IrAlH6 [P312, No. 149] by HSE06 → calculated electronic band gap 4.1 eV
Cu3TaSe3S [R3m] by r2SCAN → calculated electronic band gap 1.8 eV
Nb6Mn6BeSi5 [P-62m, No. 189] by r2SCAN → calculated electronic band gap 0.0 eV
α-manganese dioxide by r²SCANh → calculated electronic band gap 2.6 eV [observed: band gap = 1.3 eV (α)]
Ca3ScAlSb4 [Pnnm, No. 58] by r2SCAN (remark: without spin-orbit coupling) → calculated electronic band gap 0.1 eV
NbVTe4 [P-3m1] by r2SCAN → calculated electronic band gap 0.0 eV
NaBe2BC2 [Pnma, No. 62] by HSE06 → calculated electronic band gap 2.4 eV
Hf2Sn4Nb2O13 [P1] by HSE06 → calculated electronic band gap 2.2 eV
Rb2YSbSe2S2 [R-3m] by G0W0 with spin-orbit coupling → calculated electronic band gap 1.6 eV
Li4Mn(O2)3 [R3c, No. 161] by HSE06 → calculated electronic band gap 3.2 eV
cobalt ditelluride (CoTe2) [P-3m1, No. 164] by r2SCAN → calculated electronic band gap 0.0 eV [observed: CoTe2 (Pnnm): band gap = 0 eV (a metal, no gap)]
Cu4VO4 [P2_1/m, No. 11] by HSE06 → calculated electronic band gap 2.1 eV
hieratite (potassium hexafluorosilicate) by HSE06 → calculated electronic band gap 9.9 eV [observed: optical gap = 9.6 eV (powder, 7.3 K, exciton peak in synchrotron VUV luminescence excitation spectrum)]
WTe [P6_3/m, No. 176] by r2SCAN → calculated electronic band gap 0.0 eV
Ba3Sb2P4 [P2_1, No. 4] by r2SCAN → calculated electronic band gap 0.7 eV
thulium(III) sulfide (Tm2S3) [P6_3/mcm, No. 193], start: r²SCAN by GW (G0W0@r²SCAN) (remark: 4f levels left out) → calculated electronic band gap 2.8 eV [observed: Tm2S3 (cubic): band gap = 2.43 eV]